Mn2CdBr6, sulfur at the bromine position (S_{Br}) in a sheet, site fraction 1/24 | GAM | calculated maximum gap around the Fermi energy 1.937 eV | calculated energy gap between occupied and unoccupied states 0.075 eV
SrH2S2 (P-3m1) | r2SCANh | calculated maximum gap around the Fermi energy 4.455 eV | calculated energy gap between occupied and unoccupied states 4.455 eV
AgGeTaO5 (#15) | r2SCAN+rVV10 | calculated maximum gap around the Fermi energy 2.668 eV | calculated energy gap between occupied and unoccupied states 2.668 eV
SnGe5N8 (#82), neutral vacancy on the germanium sublattice (V_{Ge}) (site 2 of 2), 28 atoms/cell | DFT-HSE06 | calculated maximum gap around the Fermi energy 1.570 eV | calculated energy gap between occupied and unoccupied states 1.570 eV | total spin magnetic moment of the cell 4 μB | largest on-site spin moment 0.572 μB
HfCa6S8 (#225), neutral vacancy on the sulfur sublattice (V_{S}) (6-fold site), 30 atoms/cell | r2SCAN0 | calculated maximum gap around the Fermi energy 2.371 eV | calculated energy gap between occupied and unoccupied states 1.573 eV
rock-salt SnTe, sulfur at the tellurium position (S_{Te}), with 6.25% sulfur | r2SCANh | calculated maximum gap around the Fermi energy 0.485 eV; vs experimental value: undoped SnTe (Fm-3m): band gap = 0.2 eV
HgTl2GeBr6 (#146), platinum at the thallium position (Pt_{Tl}) (site 1 of 2), site fraction 1/6 | DD-RSH-CAM (remark: doubtful) | calculated maximum gap around the Fermi energy 1.519 eV
chalcopyrite ZnSiAs2, antimony at the arsenic position (Sb_{As}), site fraction 1/16 | DFT-HSE06 | calculated maximum gap around the Fermi energy 1.705 eV | calculated energy gap between occupied and unoccupied states 1.705 eV; vs experimental value: undoped ZnSiAs2 (chalcopyrite, I-42d): band gap = 1.7 eV (298 K)
CdRb4Cl6 (#167), cesium at the rubidium position (Cs_{Rb}) (8-fold site), site fraction 1/16 | DFT-HSE06 | calculated maximum gap around the Fermi energy 5.343 eV | calculated energy gap between occupied and unoccupied states 5.343 eV
wurtz-stannite SnCdAg2S4, lithium at the silver position (Li_{Ag}), site fraction 1/8 | DFT-PBEsol | calculated maximum gap around the Fermi energy 0.346 eV | calculated energy gap between occupied and unoccupied states 0.346 eV
Cd2PbSe3 (#15), neutral fluorine in an interstitial position (F_{i}), 36 atoms/cell | r2SCAN+SOC | calculated maximum gap around the Fermi energy 0.436 eV | calculated energy gap between occupied and unoccupied states 0.000 eV
Hg5CdTe6 (#156), neutral vacancy on the tellurium sublattice (V_{Te}) (site 5 of 6), 36 atoms/cell | HSE12s | calculated maximum gap around the Fermi energy 0.283 eV | calculated energy gap between occupied and unoccupied states 0.283 eV
Ga3In2P2Sb3 (#8) | DFT-HSE06 | calculated maximum gap around the Fermi energy 0.588 eV | calculated energy gap between occupied and unoccupied states 0.588 eV
Ba2CN2BrI (#8) | r2SCAN+D3(BJ)-ATM (remark: doubtful: it relaxed to a cell whose proportions differ from the given one's by over 8%) | calculated maximum gap around the Fermi energy 4.309 eV | calculated energy gap between occupied and unoccupied states 4.309 eV
Si5CGe4 (#82) | DFT-PBEsol | calculated maximum gap around the Fermi energy 0.505 eV | calculated energy gap between occupied and unoccupied states 0.505 eV
SnCdCu2S3Se (#8), bismuth at the tin position (Bi_{Sn}), site fraction 1/4 | HSE12s (remark: doubtful: a hybrid seldom loses a moment, so this one has probably kept a false state from its start) | calculated maximum gap around the Fermi energy 0.894 eV | calculated energy gap between occupied and unoccupied states 0.000 eV | total spin magnetic moment of the cell 0.000 μB | largest on-site spin moment 0.000 μB
CsHg2InSe4 (I222) | DFT (LDA) | calculated maximum gap around the Fermi energy 1.300 eV | calculated energy gap between occupied and unoccupied states 1.300 eV
RbMg4Bi3 (#123), K substitutional on Rb, on 1 of 4 sublattice sites | DFT-HSE06 | calculated maximum gap around the Fermi energy 0.983 eV | calculated energy gap between occupied and unoccupied states 0.983 eV
Ga3InP3Sb (#156), germanium at the gallium position (Ge_{Ga}) (next to 1 P and 3 Sb), site fraction 1/12 | DFT-HSE06 | calculated maximum gap around the Fermi energy 0.530 eV | calculated energy gap between occupied and unoccupied states 0.000 eV
CdHg2Zn3Se6 (Pmm2) | DFT-HSE06 | calculated maximum gap around the Fermi energy 1.135 eV | calculated energy gap between occupied and unoccupied states 1.135 eV
Ag3KRb2Sb2 (#166) | r2SCANh | calculated maximum gap around the Fermi energy 1.958 eV | calculated energy gap between occupied and unoccupied states 1.958 eV
BaMg2Sb2 (C2/c), As substituting for Sb, 1 in 16 | DFT-HSE06 | calculated maximum gap around the Fermi energy 1.782 eV | calculated energy gap between occupied and unoccupied states 1.782 eV
Hg2Sb2O7 pyrochlore | SCAN+rVV10 | calculated maximum gap around the Fermi energy 0.309 eV | calculated energy gap between occupied and unoccupied states 0.309 eV
In7PAs4Sb2 (P1), neutral Sb vacancy (site 2 of 2), 28-atom cell | DFT-HSE06 | calculated maximum gap around the Fermi energy 0.332 eV | calculated energy gap between occupied and unoccupied states 0.000 eV
tetragonal WO3 (#130) | EV93 | calculated maximum gap around the Fermi energy 1.312 eV | calculated energy gap between occupied and unoccupied states 1.312 eV; vs experimental value: WO3 (P21/c): band gap = 2.7 eV
LiC2O2 (C2/m), Si substituting for C (site 2 of 2), 1 in 20 | DFT-HSE06 | calculated maximum gap around the Fermi energy 3.014 eV | calculated energy gap between occupied and unoccupied states 3.014 eV
HgCuSeBr (#51), aluminum at the mercury position (Al_{Hg}) (site 2 of 2), site fraction 1/8 | DFT-r2SCAN | calculated maximum gap around the Fermi energy 0.642 eV | calculated energy gap between occupied and unoccupied states 0.000 eV
InLuO3 (#62), aluminum at the indium position (Al_{In}), site fraction 1/8 | DFT-HSE06 | calculated maximum gap around the Fermi energy 4.307 eV | calculated energy gap between occupied and unoccupied states 4.307 eV
cristobalite SiO2 (#92), neutral vacancy on the oxygen sublattice (V_{O}), 24 atoms/cell | LAK | calculated maximum gap around the Fermi energy 5.864 eV | calculated energy gap between occupied and unoccupied states 5.864 eV; vs experimental value: SiO2 (P3221): optical gap = 8.5 eV (the onset of absorption, not the exciton's peak, at 80 K, by optical absorption, on a single crystal)
H4CoO2Br2 (#12), sulfur at the bromine position (S_{Br}), site fraction 1/6 | DFT-HSE06 (remark: doubtful) | calculated maximum gap around the Fermi energy 1.445 eV
CrY3BeS7 (#173), bromine at the sulfur position (Br_{S}) (site 2 of 3), site fraction 1/14 | HISS (remark: not the ground state; doubtful) | calculated maximum gap around the Fermi energy 2.391 eV
quadruple perovskite CaCu3Mn4O12 (Im-3) | DFT-HSE06 (remark: doubtful) | calculated maximum gap around the Fermi energy 1.213 eV | calculated energy gap between occupied and unoccupied states 1.213 eV | largest on-site spin moment 2.919 μB